Simulation summary

Crystal & Space group & System & lab value & Functional & Remark & Bulk modulus K [GPa] \\
\hline
MgHgZnO3 & P3m1 & - & - & revPBE & - & 115 \\
ordered PbS$_{0.5}$Se$_{0.5}$ & R-3m, no. 166 & - & - & LDA & - & 62 \\
barium titanium selenide & Amm2, no. 38 & - & - & SevenNet-l3i5 (machine-learned potential) & - & 51 \\
GeSi7 & P-43m & - & - & PBEsol & - & 91 \\
cubic calcium titanate & - & - & CaTiO3 (Pnma): bulk modulus = 176 GPa & PBE & - & 175 \\
HfMoN2 & P-3m1 & - & - & PET-OMAD-S (machine-learned potential) & - & 284 \\
α-PbO2-type tin dioxide & - & - & bulk modulus = 208 GPa (powder, X-ray diffraction in a diamond anvil cell) & PET-OMat-S (machine-learned potential) & - & 167 \\
alpha-tin monosulfide & - & - & bulk modulus = 36.6 GPa (synchrotron powder XRD under pressure) & rev-vdW-DF2 & - & 32 \\
CsCl-type CoTi & - & - & bulk modulus = 154 GPa & RPBE & - & 153 \\
TiTaCN & Cm, no. 8 & - & - & PET-MAD-S 1.6 (machine-learned potential) & - & 254 \\
MgZn6O7 & Imm2 & - & - & rigid-ion Morse (force field) & - & 147 \\
Ni & Fm-3m & started as fcc & bulk modulus = 183 GPa (isothermal) & LDA & - & 259 \\
beryllium & P6$_{3}$/mmc, no. 194 & - & bulk modulus = 120 GPa (298 K) & r2SCAN & - & 125 \\
InGa$_{2}$N$_{3}$ & Imm2, no. 44 & - & - & PBEsol & - & 168 \\
AuCuSb & P4/nmm, no. 129 & - & - & MACE-MPA-0 (machine-learned potential) & doubtful: it relaxed to a cell whose proportions differ from the given one's by over 8% & 74 \\
Sc2O2Se & I-4m2 & - & - & SevenNet-0 (machine-learned potential) & - & 113 \\
boron arsenide & P-6m2, no. 187 & - & BAs (zinc blende, F-43m): bulk modulus = 148 GPa & rev-vdW-DF2 & - & 60 \\
ZrWTe$_{8}$ & P422, no. 89 & - & - & PBE & - & 32 \\
gold dioxide & Fd-3m, no. 227 & - & - & MACE-MPA-0 (machine-learned potential) & - & 99 \\
BaAl2TiO6 & P4/mmm & - & - & MACE-MPA-0 (machine-learned potential) & - & 171 \\
Al$_{3}$AsBi$_{2}$ & P3m1, no. 156 & - & - & LDA & - & 53 \\
AgAuSn & I4mm, no. 107 & - & - & MACE-MPA-0 (machine-learned potential) & - & 72 \\
Mn$_{6}$FeCu & Pm-3, no. 200 & - & - & PBE & doubtful & 264 \\
L12 MnNi3 & Pm-3m & - & - & PBEsol & - & 202 \\